First-principles data

Tm6Co2Ga (space group Immm) | r2SCAN (remark: 4f moments left out) | logarithmic volume derivative of the magnetic moment 9.82 | bulk modulus 62.8 GPa
Br2Cl6I3Sb (space group P-1, no. 2) | r2SCAN+rVV10 | splitting of the top two valence bands 0.20 eV
Al3Sn(BO3)4 (space group R32) | r2SCAN | splitting between the top valence band and the next same-spin band 0.01 eV
niobium cobalt phosphide (Nb2Co4P3) (space group P-62m, no. 189) | r2SCAN | modulus of rigidity 124 GPa | elastic modulus 317 GPa | Poisson's ratio 0.28 | ρ 7.87 g cm⁻³ | bulk modulus 244 GPa | universal anisotropic index 0.04
copper magnesium oxide (CuMgO2) (space group I41/amd, no. 141) | r2SCAN | B/G 1.67 | speed of longitudinal sound waves 7.26 km s⁻¹ | speed of sound (transverse waves) 4.19 km s⁻¹ | average sound velocity 4.65 km s⁻¹ | θD 653 K | minimal lattice thermal conductivity (k_min) 1.9 W m⁻¹ K⁻¹
cobalt iron selenide (CoFeSe4) (space group P2/m, no. 10) | r2SCAN+rVV10 | electronic DOS at the Fermi energy 0.46 per eV per atom
Ag-Au-In compound Ag2Au8In (space group C2/m, no. 12) | r2SCAN | electronic DOS at the Fermi energy 0.27 per eV per atom
raspite (O4PbW) (space group P21/c, no. 14) | HSE06 | calculated minimum direct band gap 3.95 eV | calculated band gap in the presence of spin-orbit coupling 3.75 eV | calculated lowest direct energy gap with spin–orbit effects 3.78 eV [experimental value: optical gap 3.75 eV (6 K, exciton band from reflectance with Kramers-Kronig analysis)]
radium iron osmium oxide (RaFeOsO6) (space group P312, no. 149) | r2SCAN+U | E_f -1.80 eV per atom
B2 AuY (space group Pm-3m, no. 221) | r2SCAN | E_f -0.92 eV per atom
barium magnesium hydride (Ba2MgH6) (space group P-3m1, no. 164) | HSE06 | calculated minimum direct band gap 3.97 eV | calculated band gap in the presence of spin-orbit coupling 3.89 eV
Cu2BeSnS4 (space group I-42m) | GW (G0W0@r2SCAN) | VBM quasiparticle weight Z 0.68 | QP weight at the CBM 0.74